Calculated properties

Q: What does HSE06+D3 give for P2O3F4 [Cmcm, No. 63]?
A: The volume is 15.3 Å^3/atom.

Q: What does DFT (r2SCAN) give for V5P2N [Pbam, No. 55]?
A: The volume is 11.4 Å^3/atom.

Task: estimate the DFT (r2SCAN) result for MgB2C2 [Pnnm, No. 58].
Answer: volume 9.2 Å^3/atom

Task: estimate the DFT (r2SCAN) result for the cobalt copper germanide Co2CuGe2 [Pmma, No. 51].
Answer: volume 12.6 Å^3/atom

Q: What does DFT (r2SCAN) give for the strontium titanium oxide Sr4Ti3O10 [I4/mmm, No. 139]?
A: The volume is 12.6 Å^3/atom.

Q: What does r2SCAN+U give for the magnesium vanadium fluoride MgVF5 [C2/c, No. 15]?
A: The volume is 12.3 Å^3/atom.

Q: What does DFT (r2SCAN) give for the erbium cobalt boride ErCo2B2 [I4/mmm, No. 139]?
A: The volume is 11.4 Å^3/atom.

Task: estimate the r2SCANh result for the rubidium lithium vanadium sulfide Rb2LiVS4 [Fddd, No. 70].
Answer: volume 28.1 Å^3/atom
When it is measured, the volume is 27.53 Å³/atom (diffraction).

Task: estimate the r2SCAN+rVV10 result for 2H-PbI2 [P-3m1, No. 164].
Answer: volume 42.3 Å^3/atom
Experimentally, it has a volume of 41.79 Å³/atom (diffraction).

Task: estimate the DFT (r2SCAN) result for the scandium nickel silicide Sc4Ni3Si [Pmm2, No. 25].
Answer: volume 16.9 Å^3/atom

Task: estimate the DFT (r2SCAN) result for antifluorite K2O.
Answer: volume 21.5 Å^3/atom
In the lab, it shows a volume of 22.22 Å³/atom (diffraction).

Task: estimate the r2SCAN+rVV10 result for Gd3NSe3 [Pnma, No. 62].
Answer: volume 23.6 Å^3/atom

Q: What does DFT (r2SCAN) give for the iron silicide Fe8Si [I4/mmm, No. 139]?
A: The volume is 11.7 Å^3/atom.

Task: estimate the DFT (r2SCAN) result for the titanium aluminum boride Ti2AlB2 [Cmmm, No. 65].
Answer: volume 11.3 Å^3/atom

Q: What does r2SCAN+U give for Ba2LuInO5 [Ima2] (no spin)?
A: The volume is 17.5 Å^3/atom.

Q: What does DFT (r2SCAN) give for the lithium holmium sulfide Li3Ho5S8 [I4/mmm, No. 139]?
A: The volume is 20.0 Å^3/atom.

Task: estimate the DFT (r2SCAN) result for the calcium copper phosphide Ca2Cu6P5 [I4/mmm, No. 139].
Answer: volume 15.0 Å^3/atom

Q: What does hybrid DFT (HSE06) give for MgSn2O5 [Cmcm]?
A: The volume is 12.9 Å^3/atom.

Task: estimate the r2SCAN+rVV10 result for the magnesium scandium telluride MgSc2Te4 [Fd-3m, No. 227].
Answer: volume 31.3 Å^3/atom

Q: What does DFT (r2SCAN) give for BaPd2Sn [Pmmn]?
A: The volume is 26.0 Å^3/atom.

Task: estimate the DFT (r2SCAN) result for tsumgallite (GaO(OH)).
Answer: volume 8.2 Å^3/atom
In the lab, it shows a volume of 8.21 Å³/atom (303 K, diffraction).

Q: What does r2SCAN+U give for hexagonal CoO?
A: The volume is 11.9 Å^3/atom.
In experiments on CoO (Fm-3m), the volume is 9.68 Å³/atom (diffraction).

Q: What does revTPSS give for ScFeCo2 [R-3m]?
A: The volume is 13.1 Å^3/atom.

Q: What does r2SCAN+rVV10 give for YAs3Te6 [P21/m]?
A: The volume is 30.0 Å^3/atom.